First-principles data

| crystal | symmetry | system | theory | atomic volume [Å^3/atom] | experiment |
|---|---|---|---|---|---|
| AgCuPdSn | #31 | - | AM05 | 16.0 | - |
| FeRuCo2Ni2 | #6 | superlattice, 1/1 stacking | GGA-PBE | 11.6 | - |
| Hf2SnSiO8 | #7 | superlattice, 2/2 stacking | SevenNet-l3i5+D3(BJ) (machine-learned potential) | 11.2 | - |
| WSiGe | Cmme | 2 + 2 superlattice | PET-MAD-S 1.6 (machine-learned potential) | 14.2 | - |
| KLaHf2O6 | #25 | - | SevenNet-0+D3(BJ) (machine-learned potential) | 13.9 | - |
| WSiC2 | #186 | - | LDA | 11.3 | - |
| Sc2AlN3 | #71 | - | PET-MAD-S 1.6+D3(BJ) (machine-learned potential) | 10.2 | - |
| alpha-Ti | P63/mmc | - | EAM (force field) | 17.9 | volume = 17.66 Å³/atom (diffraction) |
| body-centered cubic tungsten | - | - | GGA-PBEsol | 15.7 | volume = 15.85 Å³/atom (diffraction) |
| PdGe | P63/mmc | - | r²SCAN | 16.9 | PdGe (Pnma): volume = 15.75 Å³/atom (diffraction) |
| Mn2Fe2CoNi | P4mm | 1 + 1 superlattice | MEAM (force field) | 11.7 | - |
| Pd2GeSi | #26 | - | MACE-MPA-0 (machine-learned potential) | 15.5 | - |